DFT results

| compound | symmetry | system | method | remark | highest optical phonon frequency at Γ [1/cm] | measured |
|---|---|---|---|---|---|---|
| Au<sub>5</sub>Sc | P-62m | - | HISS | without LO-TO splitting | 203 | - |
| Ag<sub>2</sub>O<sub>5</sub>Se<sub>2</sub>Sr<sub>3</sub>Y<sub>2</sub> | I4/mmm | - | DFT (PBEsol) | without LO-TO splitting | 671 | - |
| BeSTe<sub>3</sub>Zn<sub>3</sub> | R3m | - | r2SCAN meta-GGA | without LO-TO splitting | 424 | - |
| NbO<sub>3</sub>Rb | R3m | in the KNbO<sub>3</sub> lattice | r2SCAN meta-GGA | without LO-TO splitting | 580 | - |
| Ga<sub>3</sub>LaRh | I4mm | in the LaRhSi<sub>3</sub> lattice | PET-OMAD-S (machine-learned potential) | without LO-TO splitting | 305 | - |
| LuO<sub>6</sub>PSr<sub>2</sub> | Fm-3m | initial space group C2/m | DFT (PBEsol) | without LO-TO splitting | 834 | - |
| AlAsSiSe | P3m1 | - | r2SCAN+D3(BJ) | without LO-TO splitting | 503 | - |
| As<sub>2</sub>Ta | P6<sub>4</sub>22 | - | optB88-vdW | without LO-TO splitting | 202 | As2Ta (C2/m): highest zone-centre phonon = 286 cm⁻¹ (by Raman scattering, on a single crystal) |
| Cd3ZnSe3Te | Pm | - | r2SCAN meta-GGA | without LO-TO splitting | 207 | - |
| BiGa<sub>2</sub>O<sub>8</sub>Sb | Immm | in the Al<sub>2</sub>BiSbO<sub>8</sub> lattice | DFT (PBEsol) | without LO-TO splitting | 784 | - |
| CaCuIn<sub>5</sub> | P4/mmm | - | DFT (PBEsol) | without LO-TO splitting | 193 | - |
| GaInTe<sub>2</sub> | P3m1 | - | rVV10 | without LO-TO splitting | 229 | - |